delta-HfN / optB88-vdW / average volume per atom 12 Å³ per atom [experiment: volume 11.53 Å³/atom (diffraction)]
MgZnIn2F6 in Fm-3m / r²SCAN / theoretical density 5.244 g cm⁻³ / average nearest-neighbour interatomic distance 2.204 Å / unit cell dimension a 8.188 Å / ⟨d⟩ from the In site to its 12 NNs 2.895 Å
Ag2MnInO4 in C2/m / MACE-MPA-0 (machine-learned potential) / average volume per atom 14 Å³ per atom
AgCuZnGeTe4 in I-4, +1.5% (001) biaxial strain, out-of-plane dimension fixed / r²SCAN (remark: without LO-TO splitting) / maximum zone-center phonon frequency (no LO-TO splitting) 211 cm-1
Ga2Al3P5 in R3m, at 2 GPa / r²SCAN / average volume per atom 20 Å³ per atom
Ga4AsSb3 in Amm2, on the lattice of In4AsSb3 / optB86b-vdW / computed electronic band gap 0.0 eV [experiment: unstrained GaAs0.25Sb0.75 (alloy, F-43m): band gap 0.68 eV (polycrystal, 300 K, optical)]
Tl2HgSiSe4 in I-42m, -1.5% biaxial strain in the (100) plane / GGA-PBEsol / lowest zone-centre optic mode frequency (negative when imaginary) 20.78 cm-1
Pd4CuAl3 in P4/mmm / PET-MAD-S 1.6 (machine-learned potential) / elastic stiffness constant C44 84.07 GPa / Poisson's ratio ν_H in the Hill approximation 0.371
Ga4AlAs2Bi3 in Imm2 / GGA-PBEsol / density of states within about 0.2 eV of the Fermi energy 0.047 states/eV per atom / Hill shear modulus 27.04 GPa / Hill-averaged Young's modulus 68.80 GPa / Poisson's ratio ν_H in the Hill approximation 0.272 / aggregate compressional wave velocity V_P 3.655 km s⁻¹ / v_t (polycrystal) 2.045 km s⁻¹
Ga2AlN3 in I-4m2, -2.25% biaxial strain in the (110) plane, other dimensions held / GGA-PBEsol / computed electronic band gap 2.7 eV [experiment: Ga2AlN3 (alloy, P63mc): band gap 4.09 eV (film, photoluminescence peak)]
Ta2W3Ru2 in R-3m / optB88-vdW (remark: doubtful: it includes the strain energy of another functional's geometry) / formation enthalpy 0.0 eV per atom
In2Ga2AsSb3 in Pmm2, (100) biaxial strain, ε = +1% / r²SCAN / energy difference ΔE with respect to the unstrained lattice 2.006 meV per atom / average in-plane stress (σ_xx + σ_yy)/2 (tensile > 0) 1.049 GPa
SrThBr6 in R-3, (0001) biaxial strain, ε = -2% / GGA-PBEsol / average volume per atom 36 Å³ per atom
Ba3Mg2As4 in C2/m, pressure: 6 GPa / r²SCAN / largest Ba–ligand distance in the first coordination shell 3.514 Å / relative volume variation -10.54 %
WPt2Cu in Cmmm / HISS / density of states within about 0.4 eV of the Fermi energy 0.308 states/eV per atom
Cd5Se4Te in R-3m / GGA-PBEsol / computed electronic band gap 0.0 eV [experiment: CdSe0.8Te0.2 (alloy, P63mc): band gap 1.56 eV (film, optical absorption)]
NiCu2 in C2/m, keeping the PtCu2 lattice / r²SCAN / average nearest-neighbour interatomic distance 2.580 Å / ⟨d⟩ from the Ni site to its 12 NNs 2.626 Å
VZnAl2 in I-4m2 / GGA-PBEsol / average volume per atom 14 Å³ per atom
Pd2Al in I4/mmm / BLYP / computed electronic band gap 0.0 eV
Sr4PbTe5 in I4/mmm / GW (G₀W₀@HSE06) / computed lowest direct bandgap 2.131 eV
SrCa2Sb2 in P-3m1 / GGA-PBEsol / average volume per atom 35 Å³ per atom
SrNiRuGe2 in I-4m2, (001) biaxial strain, ε = -1.5% / HSE06 / average volume per atom 18 Å³ per atom
TiAl7 in P2/m / PET-OMAD-S (machine-learned potential) / average volume per atom 16 Å³ per atom
AgErTe2 in R-3m / HISS (remark: doubtful) / computed electronic band gap 1.9 eV
InAl3Sb4 in I-42m / r²SCAN / computed electronic band gap 1.3 eV
TaVNb2W2C6 in Amm2 / r²SCAN / formation enthalpy -0.4 eV per atom
ZrSiC2 in P3m1, (0001) biaxial strain, ε = -1.2% / AM05 / average volume per atom 13 Å³ per atom
Cs2LiAlCl6 in Fm-3m, pressure: 1.5 GPa / GGA-PBEsol / computed electronic band gap 4.0 eV
Zn2CdAl3Bi3Te3 in Cm / AM05 (remark: doubtful: it includes the strain energy of another functional's geometry) / formation enthalpy -0.1 eV per atom
ZrAg2In in P4mm / PET-OMAD-S (machine-learned potential) (remark: without LO-TO splitting) / maximum zone-center phonon frequency (no LO-TO splitting) 180 cm-1
SnO2 in Pa-3, keeping the PbO2 lattice / revM11 / computed electronic band gap 6.1 eV [experiment: unstrained SnO2 (rutile, P42/mnm): band gap 3.7 eV (0 K)]
Ga3BAs2Sb2 in Pmm2 / r²SCAN (remark: without LO-TO splitting) / maximum zone-center phonon frequency (no LO-TO splitting) 526 cm-1